Calculated properties

Crystal  Space group  Case  Theory  Remark  Electron affinity [eV]  measured
SrHgO2  -  (11-20) film, about 12 Å thick  HSEsol  -  1.86  -
Rb2HfCl6  R-3  (10-11) surface, 11.6 Å film  HSE06  -  2.29  -
(100)-oriented tetragonal LiAgSO4 surface  I-4  t_film = 10.1 Å  WC  -  3.71  -
LiInI4O12  -  2D form  LDA  -  4.02  -
(100)-oriented triclinic Li2TlMnBr6 surface  P-1  t_film = 15.6 Å  LDA  doubtful: the cells may differ in a second way, such as a distortion that only some of them made, so their differences needn't come from the stated change  6.10  -
(100)-oriented monoclinic ordered TlBr0.8I0.2 surface  C2/m  t_film = 13.5 Å  HSEsol  -  2.81  -
SrSnS2  P21/m  (110) surface, 8.8 Å film  HSE06  -  2.51  -
(001)-oriented scheelite-type SrZnF4 surface  -  t_film = 8.7 Å  LDA  -  3.56  -
beta-InSe  -  2D form, 1 ML  r2SCAN+D3(BJ)  -  4.21  InSe (layered, R3m): electron affinity = 4.45 eV (few layers)
(100)-oriented tetragonal AgCd2GaSe4 surface  I-42m  t_film = 15.0 Å  HISS  -  4.88  -
(11-20)-oriented rhombohedral Pb4SnS2Se3 surface  R-3m  t_film = 4.2 Å  PBEsol  -  3.27  -
Y6CoBr10  P-1  (010) surface, 8.0 Å film  r2SCAN  -  3.62  -
(11-20)-oriented rhombohedral Hf3N4 surface  R-3m  t_film = 8.5 Å  TASK  -  0.81  -
(001)-oriented perovskite BaHfS3 surface  -  t_film = 6.9 Å  HSE06  doubtful: the cells may differ in a second way, such as a distortion that only some of them made, so their differences needn't come from the stated change  3.87  -
(010)-oriented monoclinic Ga2V2O7 surface  C2/m  t_film = 8.5 Å  r2SCAN+rVV10  -  4.94  -
(110)-oriented tetragonal Sr2CaBN3 surface  P4/mmm  t_film = 7.8 Å  HISS  -  1.30  -